At the GGA-PBEsol level, FO4SeTl3 (I4/mcm) (+2.4% [001] uniaxial strain) shows a reciprocal of the direction-averaged inverse hole effective mass of 0.833 mₑ, a strain energy of 0.770 meV per atom and a uniaxial stress (tension positive) of 0.648 GPa.

According to GW (G0W0@r²SCAN), Cd5Pb3S7Te (Cm) has a calculated E_g of 2.69 eV.

At the OFR2 level, CdZnS2 (Amm2) shows a volume per atom of 19.4 A^3/atom.

According to HSE06 hybrid DFT, Ag3Au3CoIn5 (P3m1) has a D(E) averaged from about 0.4 eV below to about 0.4 eV above E_F of 0.372 states/eV per atom, an electron spin polarization in an energy window around E_F of -14.65 % and a highest spin moment of any atom of 2.691 Bohr magnetons.

According to r²SCAN+D3(BJ), carbon diselenide (P4_2/mnm) has a volume per atom of 30.7 A^3/atom.

According to optB86b-vdW, MoSeTe3V (P3m1) has a magnetic moment of 0.14 μB per atom.

At the r²SCAN+D3(BJ) level, MnCoO4 (P21) shows a magnetic moment of 0.67 μB per atom.

At the PET-OMAD-S (machine-learned potential) level, dipotassium disulfide (P6_3/mmc) (initial structure: wurtzite) shows a total-energy difference E − E_P-62m of 766.6 meV per atom.

According to DFT-LDA, MoPtRh2 (Pmm2) (+2.25% [010] uniaxial strain) has a D(E) averaged from about 0.2 eV below to about 0.2 eV above E_F of 1.047 states/eV per atom, a ⟨v_F⟩ of 3.676 10⁵ m/s, a strain energy of 9.141 meV per atom and a uniaxial stress (tension positive) of 8.973 GPa.

According to MACE-MPA-0 (machine-learned potential), Zn2SbTi3O8 (R-3m) has a volume per atom of 12.0 A^3/atom.

According to r2SCAN meta-GGA, cadmium(II) oxide (Fm-3m) (+2% (110) biaxial strain) has a calculated E_g of 0.00 eV. Experimentally, unstrained CdO (rock-salt, Fm-3m) has a band gap of 0.8 eV (298 K, indirect).

At the PBEsol+DMFT level, B2FeW2 (P4/mbm) (+0.5% [001] uniaxial strain) shows a max. long-lived d moment (PM state) of 1.374 Bohr magnetons and a largest equal-time local magnetic moment of any d shell of 2.066 Bohr magnetons.

According to GGA-PBEsol, CaSb2Sn (I-42d) (remark: doubtful: the cell is unstable against strain in DFT) has a C11 of 72.54 GPa, a C12 of 37.35 GPa, a C13 of 23.79 GPa, a C33 of 15.45 GPa and a C44 of 4.52 GPa.

According to GGA-PBEsol, a sheet of MoSSe has a reciprocal of the direction-averaged inverse hole effective mass of 0.653 mₑ and an average in-plane Young's modulus of the sheet of 123.9 N/m.

At the TM level, CuNi3V4 (Fmm2) shows a D(E) averaged from about 0.2 eV below to about 0.2 eV above E_F of 1.129 states/eV per atom.

At the sX-LDA level, PdNiSi2 (P4mm) shows a calculated E_g of 0.00 eV.

According to SCAN, GaInO3 (R3m) has a calculated direct gap E_g,dir of 1.175 eV. Measurements on GaInO3 (β-Ga2O3 type, C2/m) find a band gap of 3.3 eV (approximate).

According to HSE06+D3, O1-nickel dioxide (P-3m1) (-0.8% [1-100] uniaxial strain) has a volume per atom of 10.1 A^3/atom.

At the r2SCAN meta-GGA level, Pd2Se3Te (Pc) shows a D(E) averaged from about 0.4 eV below to about 0.4 eV above E_F of 0.567 states/eV per atom.

According to rev-vdW-DF2, carbon dioxide-III (-1.2% [100] uniaxial strain) has a calculated direct gap E_g,dir of 6.896 eV.

According to HSE06 hybrid DFT, chalcopyrite cadmium tin arsenide has a calculated E_g of 0.28 eV. In the lab, CdSnAs2 (I-42d) shows a band gap of 0.26 eV.

According to GGA-PBEsol, Ag3Pd2Sn (C2) (at 2.5 GPa) has a volume per atom of 16.3 A^3/atom.

At the DFT-LDA level, BSSe (P-1) shows a reciprocal of the direction-averaged inverse hole effective mass of 0.739 mₑ, an isotropic shear modulus μ (Hill approximation) of 12.35 GPa, a VRH-averaged elastic modulus E of 30.40 GPa and a Poisson's ratio from the Hill-averaged bulk and shear moduli of 0.231.

According to TASK, chromium monoxide (P4_2/mmc) (remark: doubtful) has a reciprocal of the direction-averaged inverse hole effective mass of 3.075 mₑ.